First-principles data

When SnWO5 (Pmn21) (-2.4% uniaxial strain along [001]) is calculated with PBEsol, the atomic volume is 13.9 Å³ per atom.
We ran PET-OMAD-S (machine-learned potential) on zinc-blende GaBi (F-43m) and found that its atomic volume is 31.6 Å³ per atom.
We ran PBEsol on HgZn₃SeSTe₂ (Cm) and found that its atomic volume is 25.8 Å³ per atom.
We ran PET-OMat-S (machine-learned potential) on CoAg (P63/mmc) and found that its atomic volume is 14.5 Å³ per atom.
When Se (P3₁21) is calculated with LDA, the atomic volume is 22.8 Å³ per atom. In experiments on it, the volume is 27.26 Å³/atom (diffraction).
When RbKCr₂F₈ (Pmmn) is calculated with PBE+U, the atomic volume is 15.4 Å³ per atom.
When W4SSe7 (Cm) (+1.5% uniaxial strain along [100]) is calculated with GFN1-xTB (tight binding), the atomic volume is 18.8 Å³ per atom.
When NbTa₃O₈ (Cm) is calculated with PBEsol, the atomic volume is 12.9 Å³ per atom.
When GeSi₃ (P4̄m2) ((001) plane strained biaxially by -3%) is calculated with GFN1-xTB (tight binding), the atomic volume is 21.8 Å³ per atom.
When LaAuAl (P6₃/mmc) is calculated with PBE, the atomic volume is 24.5 Å³ per atom.
We ran RPBE on ScCu₂ (I4/mmm) (pressure: 5 GPa) and found that its atomic volume is 15.0 Å³ per atom.
When K2As2SnS6 (P-3) (+1.5% uniaxial strain along [11-20]) is calculated with rev-vdW-DF2, the atomic volume is 25.7 Å³ per atom. In the lab, unstrained K2As2SnS6 (P-3) shows a volume of 25.59 Å³/atom (293 K, diffraction).
We ran PET-OMat-S (machine-learned potential) on MnFeSe₂ (P3̄m1) (ε_[0001] = -2.4%, uniaxial) and found that its atomic volume is 16.0 Å³ per atom.
We ran SevenNet-0 (machine-learned potential) on CaCo₂Ge₂ (I4/mmm) and found that its atomic volume is 16.5 Å³ per atom.
When Pt₂In (P6₃/mmc) (pressure: 20 GPa) is calculated with MACE-MPA-0 (machine-learned potential), the atomic volume is 15.8 Å³ per atom.
We ran CHGNet 0.3.0+D3(BJ) (machine-learned potential) on TaNbO₅ (Pm) (ε_[001] = +1.5%, uniaxial) and found that its atomic volume is 14.2 Å³ per atom.
When LiNbO3-type MgSiO₃ is calculated with rigid-ion Morse (force field), the atomic volume is 8.9 Å³ per atom. Experimentally, MgSiO3 (Pbca) has a volume of 10.42 Å³/atom (diffraction).
When Al₂AsSb (P4̄m2) is calculated with PET-OMAD-S+D3(BJ) (machine-learned potential), the atomic volume is 25.1 Å³ per atom.
When MgZnO₂ (P3m1) (ε_[0001] = +0.75%, uniaxial) is calculated with PBEsol, the atomic volume is 11.9 Å³ per atom.
When pyrochlore Y₂Mn₂O₇ (ε_[001] = -2.25%, uniaxial) is calculated with PBEsol, the atomic volume is 10.8 Å³ per atom. Measurements on unstrained Y2Mn2O7 (Fd-3m) find a volume of 11.03 Å³/atom (diffraction).
We ran PBEsol on Ba₂LaAg₃O₆ (P4/mmm) and found that its atomic volume is 17.2 Å³ per atom.
When SnHg₂Zn₂S₅ (Imm2) is calculated with PBEsol, the atomic volume is 23.4 Å³ per atom.
When Ga₄Se₃S (Cm) is calculated with PET-OMat-S+D3(BJ) (machine-learned potential), the atomic volume is 23.7 Å³ per atom.
When GeSi₃O₈ (Cmmm) ((001) plane strained biaxially by +1.6%) is calculated with LDA, the atomic volume is 8.3 Å³ per atom.